DFT results

crystal, space group, case, experimental value, functional, remark, result
MgPd3Pt2, P-3m1, -, -, r2SCAN, -, density of states N(E) averaged over approximately EF ± 0.2 eV 0.813 states/eV per atom
InAlP2, "I-42d, #122", biaxially strained by -1.5% in the (001) plane, "In0.5Al0.5P (zincblende random alloy, F-43m): smallest direct gap 2.6 eV (film, low-temperature optical absorption)", rVV10, -, "calculated direct gap Eg,dir 1.594 eV"
Rh2CdPb3, "Fmmm, #69", -, -, PET-MAD-S 1.6 (machine-learned potential), -, min. optical phonon freq. at Γ (imag. as negative) -41.37 1/cm
Ti2GaN, R3m, on the lattice of Ti2AlN, -, MVS, -, density of states N(E) averaged over approximately EF ± 0.2 eV 0.437 states/eV per atom; average electron speed at the Fermi level 3.594 10⁵ m/s
CaRuIrSi2, "I-4m2, #119", -, -, PBEsol+DMFT, -, calculated band-gap energy 0.0 eV
Au3NbTe4, P-43m, -3% biaxial strain in the (110) plane, -, PBEsol, doubtful, static dielectric constant 13
AuTlBr4, "C2/m, #12", biaxially strained by -2.25% in the (010) plane, -, LDA, "doubtful: differences from other cells or methods may come from unequal k-meshes, smearings or other settings", min. optical phonon freq. at Γ (imag. as negative) 39.77 1/cm
Zr4AuCu, "I422, #97", -, -, PBEsol, without LO-TO splitting, maximum zone-center phonon frequency (no LO-TO splitting) 247 1/cm
AlPS3Se, P1, -, -, LDA, -, mean high-frequency relative permittivity 5.583; orientationally averaged refractive index in the long-wavelength limit 2.363
Ag4I3Cl, "Pm-3m, #221", -, -, PBEsol, -, Debye characteristic temperature from elastic data 157.6 K
Rb3Sc2AlSb3H3, "R3, #146", -, -, r2SCAN, -, calculated band-gap energy 1.8 eV
InTlBi2, "I-42d, #122", -, -, PET-MAD-S 1.6 (machine-learned potential), -, incompressibility 35 GPa
AuPS2, Cm, -, -, HSE06+D3, -, min. optical phonon freq. at Γ (imag. as negative) 93.58 1/cm
BaCaTiSe4, P4/nbm, -, -, PBEsol, -, volume 33 Å³/atom
ScGaAl, "P4/nmm, #129", -, -, HSE06, -, calculated band-gap energy 0.0 eV
Hf4PtPd, "P4/mmm, #123", -, -, PET-MAD-S 1.6 (machine-learned potential), -, C44 71.01 GPa; νH 0.339; longitudinal sound velocity vl (polycrystalline) 3.600 km s⁻¹; isotropic aggregate VS 1.776 km s⁻¹; Debye characteristic temperature from elastic data 221.5 K
CaZn3Se4, "P-43m, #215", -, -, HSE06, -, "calculated direct gap Eg,dir 2.382 eV"
RuCuAl, "P-3m1, #164", -, -, WC, -, density of states N(E) averaged over approximately EF ± 0.2 eV 0.606 states/eV per atom
Co3NiRu4, "Im-3m, #229", keeping the Co3NiMn4 lattice, -, PBEsol, without LO-TO splitting, maximum zone-center phonon frequency (no LO-TO splitting) 313 1/cm
RbScS2, "P-3m1, #164", -, "RbScS2 (R-3m): volume 23.98 Å³/atom (293 K, diffraction)", PET-OMAD-S (machine-learned potential), -, volume 24 Å³/atom
D022 Pd3In, -, biaxially strained by +2% in the (110) plane, -, HSE06, without LO-TO splitting, maximum zone-center phonon frequency (no LO-TO splitting) 189 1/cm
Lu2Zn2Al4SiGe, Amm2, -, -, HISS, -, volume 18 Å³/atom
CdI2-type HfS2, -, -4.5% uniaxial strain parallel to [11-20], "unstrained HfS2 (P-3m1): band gap 2.02 eV (300 K, transmittance and thermoreflectance)", QSGW, -, calculated band-gap energy 1.8 eV
Li2TaBiO6, "R3, #146", -, -, r2SCAN+rVV10, -, formation energy per atom -2.2 eV/atom